DFT-PBEsol run on CsRbAg2S2 (P4mm) finished: reciprocal of the direction-averaged inverse hole effective mass = 0.794 mₑ, G_Hill = 12.97 GPa, isotropic Young's modulus in the Voigt–Reuss–Hill (VRH) scheme = 33.18 GPa, elastic stiffness coefficient c11 = 54.05 GPa, elastic stiffness coefficient c12 = 11.59 GPa
HISS+SOC run on GaAl3AsBi3 (P3m1) finished: average volume per atom = 29.2 Å3/atom
DFT (LDA) run on Sn2S3 (R-3m) finished: average volume per atom = 21.6 Å3/atom; vs measured: Sn2S3 (Pnma): volume = 23.28 Å³/atom (diffraction)
PBE0-1/3 run on NiZrF6 (Fm-3m), +0.75% biaxial strain in the (001) plane finished: computed band gap Eg = 8.98 eV
PET-OMat-S (machine-learned potential) run on MnCuAl2 (P4/mmm) (remark: doubtful: it relaxed to a cell whose proportions differ from the given one's by over 8%) finished: ΔHf = -0.26 eV atom⁻¹
mBEEF run on Cu2HgSiSe2Te2 (Fmm2) finished: ΔHf = -0.22 eV atom⁻¹
HISS run on CsYIn2Br6 (R3) finished: elastic stiffness coefficient c33 = 12.21 GPa, elastic stiffness coefficient c44 = 4.29 GPa, maximum zone-centre vibrational frequency of the computational cell = 183.0 cm^-1, ν (Hill average) = 0.424, longitudinal sound speed in the polycrystalline material = 1.958 km s⁻¹, transverse wave speed cT in a polycrystalline solid = 0.709 km s⁻¹
DFT-HSE06 run on TiMnRhSi (F-43m) finished: computed band gap Eg = 1.34 eV
PET-MAD-S 1.6 (machine-learned potential) run on scheelite-type HfSiO4 (I4_1/a) finished: average volume per atom = 9.7 Å3/atom; vs measured: HfSiO4 (I41/amd): volume = 10.73 Å³/atom (diffraction)
PET-MAD-S 1.6 (machine-learned potential) run on Cd2ZnF6 (P-3m1) finished: ΔHf = -2.40 eV atom⁻¹
r2SCAN+rVV10 run on HfSeTe (P3m1), at 4.5 GPa finished: electronic DOS in a window of about ±0.2 eV centered on the Fermi energy = 0.166 states/eV per atom, average band velocity magnitude at EF = 3.836 10⁵ m/s
OFR2 run on Zr2CO (R-3m) finished: electronic DOS in a window of about ±0.2 eV centered on the Fermi energy = 0.300 states/eV per atom, average band velocity magnitude at EF = 6.677 10⁵ m/s
DFT-HSE06 run on PbMg3TeSSe2 (Cm) finished: computed band gap Eg = 2.50 eV
optB88-vdW run on Cu2SiSe3 (Imm2), at 0.5 GPa finished: computed band gap Eg = 0.00 eV
r2SCAN+SOC run on GaGe2P (I-42d) finished: CBM effective mass = 0.15 mₑ
DFT-HSE06 run on NaAlAsH (P63mc), -1% uniaxial strain along [11-20] finished: computed band gap Eg = 2.73 eV